Simulation summary

HSE06 gives hexagonal CrTmS3 (P6_322) (remark: 4f levels left out) a calculated bandgap of 2.26 eV. HSE06 gives tetragonal AlIn2Li3Te6 (I-42d) a calculated bandgap of 2.50 eV. r2SCAN+rVV10 predicts that triclinic SnNa4P6O18 (P1) has a calculated bandgap of 4.80 eV. HSE06 predicts that tetragonal AlGaAg2Te4 (I-42m) has a calculated bandgap of 0.96 eV. HSE06 predicts that HgAsP (P41212) has a calculated bandgap of 1.08 eV. HSE06 predicts that cubic ThPd6O8 (Fm-3m) has a calculated bandgap of 2.63 eV. HSE06 gives C6H8BN3 (Cc) a calculated bandgap of 2.97 eV. HSE06 gives triclinic BeSi7B55As7 (P1) a calculated bandgap of 2.20 eV. HSE06 gives MgHgZn2S4 (I-42m) a calculated bandgap of 2.69 eV. r2SCANh gives orthorhombic NaLiMgO4 (Imma) a calculated bandgap of 2.96 eV. HSE06 gives rhombohedral FeRhO4H2 (R3m) a calculated bandgap of 2.44 eV. PBEsol gives Ga6ON5 (P3m1) a calculated bandgap of 0.00 eV. r2SCAN predicts that monoclinic Th6AsS4 (C2/m) has a calculated bandgap of 0.00 eV. HSE06 predicts that orthorhombic GaCdTlCs2Te4 (P2_12_12_1) has a calculated bandgap of 2.12 eV. HSE06 predicts that trigonal DySi3O (P-3m1) (remark: 4f levels left out) has a calculated bandgap of 1.24 eV. HSE06 predicts that Sc2Ti3Ni4CuSn4Sb (Imm2) has a calculated bandgap of 0.35 eV. TASK gives hexagonal MoN2 (P-6m2) a calculated bandgap of 1.11 eV. HSE06 gives orthorhombic Na3PO4 (Pmn2_1) a calculated bandgap of 5.78 eV. HSE06 predicts that β-TeO3 has a calculated bandgap of 3.01 eV. When it is measured, the band gap is 3.25 eV (VF3-type rhombohedral (phase I, beta-TeO3), powder). HSE06 predicts that tetragonal CdMgGeO4 (P4_122) has a calculated bandgap of 3.70 eV. DD-r2SCANH with spin-orbit coupling gives tetragonal TaSnInO6 (P4_2nm) a calculated bandgap of 5.09 eV. HSE06 gives cubic Hf2SiN4 (Fd-3m) a calculated bandgap of 0.00 eV. r2SCANh gives tetragonal GaNaSe2 (I-42d) a calculated bandgap of 2.97 eV. HSE06 gives orthorhombic InRbCsSb2 (Pnma) a calculated bandgap of 1.42 eV. HSE06 predicts that BaSbF5 (P4/nmm) has a calculated bandgap of 6.25 eV. r2SCAN gives Pt16Sn15S17 (R3) a calculated bandgap of 0.34 eV. r2SCAN gives ScGa2RhO6 (P21/m) a calculated bandgap of 1.81 eV. r2SCAN+U gives monoclinic Ni3NaO6 (C2/m) a calculated bandgap of 0.64 eV. HSE06 predicts that BeSiO3 (Cc) has a calculated bandgap of 7.50 eV. an optimally tuned hybrid with spin-orbit coupling gives chalcopyrite GaAgSe2 (I-42d) a calculated bandgap of 1.71 eV. In the lab, it shows a band gap of 1.83 eV. r2SCAN+rVV10 predicts that NF3 (P63) has a calculated bandgap of 7.35 eV. HSE06 gives HfTi2SnO7 (Cm) a calculated bandgap of 2.53 eV.